Formula, Space group, System, observed, Method, Remark, Result
hexagonal AlPdLa, "P-6m2, No. 187", -, -, PET-OMAD-S (machine-learned potential), doubtful: it relaxed to a cell whose proportions differ from the given one's by over 8%, cell volume per atom 22.1 A^3/atom
orthorhombic Li4SrP2, "Cmmm, No. 65", -, -, r2SCAN+D3(BJ), -, cell volume per atom 18.5 A^3/atom
W2MnPd9, P4/mmm, -, -, DFT-PBEsol, -, cell volume per atom 14.6 A^3/atom
ZnCd3TeSe3, R3m, -, -, DFT (LDA), -, hole effective mass (harmonic mean over directions) 0.143 m₀
orthorhombic SnBa2As2, "Immm, No. 71", -, -, MACE-MPA-0 (machine-learned potential), without LO-TO splitting, top zone-centre optical mode 130 cm⁻¹
RaAgSF, P4/nmm, -, -, HSEsol, -, CBM effective mass 0.29 m₀
trigonal Al3SbAs2, "P-3m1, No. 164", -, -, DFT-r2SCAN, -, formation energy per atom -0.17 eV atom⁻¹
monoclinic Cu10Pd4CoFe, "C2/m, No. 12", -, -, DFT-PBEsol, -, mass density 9.899 g/cc; average nearest-neighbour interatomic distance 2.495 angstrom; length of lattice vector a 5.610 angstrom; b 15.40 angstrom; c 5.143 angstrom; lattice parameter β (conventional cell) 117.4 deg
tetragonal NiCo5NbTa, "P4/mmm, No. 123", -, -, PET-OMat-S (machine-learned potential), -, stiffness matrix element C44 152.8 GPa; Hill-averaged Poisson ratio 0.270; polycrystalline longitudinal elastic wave velocity vl 5.806 km s⁻¹; polycrystalline transverse sound velocity 3.259 km s⁻¹; Debye temperature (elastic) 470.2 K
Ti3MoCo2Si2Ge, Imm2, -, -, DFT-HSE06, -, average DOS within approximately ±0.4 eV of the Fermi level 0.352 states/eV per atom
orthorhombic Sn2CaTe3, "Immm, No. 71", -, -, DFT (LDA), -, CBM effective mass 0.13 m₀
monoclinic C26H10F4S4, "P21/c, No. 14", 0.5 GPa, "C26H10F4S4 (P21/c) at ambient pressure: volume = 11.46 Å³/atom (113 K, diffraction)", PET-MAD-S 1.6+D3(BJ) (machine-learned potential), -, cell volume per atom 10.9 A^3/atom
HgPb4SSe4, R3m, -, -, DFT (LDA), -, hole effective mass (harmonic mean over directions) 0.562 m₀
orthorhombic IrNbSi, "Pnma, No. 62", -, -, WC, -, average DOS within approximately ±0.4 eV of the Fermi level 0.397 states/eV per atom
orthorhombic TaTe3Se, "Ama2, No. 40", -, -, DFT-PBEsol, -, bulk modulus K 42 GPa
monoclinic TaSrO2, "C2/m, No. 12", -, -, DFT-PBEsol, doubtful: it relaxed to a cell whose proportions differ from the given one's by over 8%, cell volume per atom 13.0 A^3/atom
cubic cesium nickel fluoride, "Pm-3m, No. 221", -, "CsNiF3 (phase not stated): saturation moment per atom = 0.12 μB (4.2 K, not the form ordering near 2.7 K)", DFT-PBEsol, not the ground state, magnetic moment per atom 0.40 μ_B/atom
monoclinic In2Cu2MgS5, "Cc, No. 9", -, -, DFT-HSE06, -, theoretical band gap Eg 1.40 eV
tetragonal NiPt6Co, "P4/mmm, No. 123", -, -, HISS, -, theoretical band gap Eg 0.00 eV
HgI2, R-3m, -, HgI2 (P42/nmc): volume = 39.46 Å³/atom (diffraction), rVV10, -, cell volume per atom 37.0 A^3/atom
HfGeO4, I-4m2, -, -, DFT-PBEsol, -, CBM effective mass 0.51 m₀
orthorhombic Ni4Pd3, "Imm2, No. 44", spin polarisation off, -, DFT-HSE06, doubtful: it includes the strain energy of another functional's geometry, relative energy E_rel (FM-initialized state taken as zero) 661.6 meV per Ni atom
monoclinic Pb4Ca2Se3S3, "P2/m, No. 10", -, -, DFT (LDA), -, formation energy per atom -1.09 eV atom⁻¹
orthorhombic Ag3Pt2Sc2Hf, "Amm2, No. 38", 20 GPa, -, DFT-PBEsol, -, cell volume per atom 16.2 A^3/atom
hexagonal AlRu7, "P-6m2, No. 187", -, -, DFT-r2SCAN, -, cell volume per atom 13.6 A^3/atom
Ag2CdGeSe2Te2, Fmm2, -, -, DFT-r2SCAN, -, cell volume per atom 29.3 A^3/atom
Ba3SrGe2O8, Amm2, -, -, mBJ, -, CBM effective mass 0.51 m₀
hexagonal Ru2Ge, "P-62m, No. 189", -, -, SCAN+rVV10, -, formation energy per atom -0.03 eV atom⁻¹
orthorhombic Au2YMg, "Amm2, No. 38", -, -, DFT-HSE06, -, cell volume per atom 22.0 A^3/atom
rhombohedral SnB2TiO6, "R-3, No. 148", -, -, DFT-HSE06, -, theoretical band gap Eg 3.15 eV
cubic PtCo4Nb, "F-43m, No. 216", -, -, PBEsol+SOC, -, average DOS within approximately ±0.2 eV of the Fermi level 1.702 states/eV per atom; largest on-site spin moment 1.168 μB; largest orbital moment magnitude on any atom 0.087 μB
tetragonal AlAsS4, "I-4, No. 82", -, -, PET-OMat-S (machine-learned potential), -, stiffness matrix element C44 17.84 GPa; Hill-averaged Poisson ratio 0.243; polycrystalline longitudinal elastic wave velocity vl 3.295 km s⁻¹; polycrystalline transverse sound velocity 1.921 km s⁻¹; Debye temperature (elastic) 215.5 K